DFT results

| compound | space group | system | method | calculated energy gap [eV] | measured |
|---|---|---|---|---|---|
| FeB-type TiSi | #62 | (001) slab, 10.0 Å film | BLYP | 0.00 | bulk TiSi (Pnma): band gap 0 eV (metallic, no gap) |
| α-CsPbI3 | - | - | PBE+D3(BJ) | 1.40 | - |
| ZnSiN2 | P3m1 | - | PBE0@PBE | 2.77 | - |
| w-BN | - | (10-10) slab, 6.6 Å film | HSE06@PBE | 5.46 | bulk BN (h-BN, P63/mmc): band gap 5.9 eV (approximate) |
| Si5GeC2Sn2 | Imm2 | - | PBEsol | 0.00 | - |
| B3 TiC | - | (110) slab, 11.7 Å film | HSE06 | 0.81 | - |
| trigonal Te | - | (0001) slab, 21.8 Å film | HSE03 | 0.00 | bulk Te (P3121): band gap 0.33 eV (0 K) |
| cubic KCdF3 | Pm-3m | - | HSEsol | 4.94 | - |
| Ga5PAs4 | R3m | (11-20) surface, 7.9 Å film | WC | 1.02 | bulk Ga5PAs4 (alloy, F-43m): band gap 1.62 eV (300 K) |
| rocksalt CdSe | - | (001) slab, 11.5 Å film | PBE | 0.00 | bulk CdSe (phase not stated): band gap 1.67 eV (300 K, direct; zincblende and wurtzite not distinguished) |
| Mg2SiSe6S | #146 | 2D sheet, 1 layer | HSE06 | 1.70 | - |
| diamond cubic Si | #227 | (111) slab, 6.3 Å film, hydrogen-capped | HSE06@PBE | 2.05 | bulk Si (Fd-3m): band gap 1.12 eV (298 K) |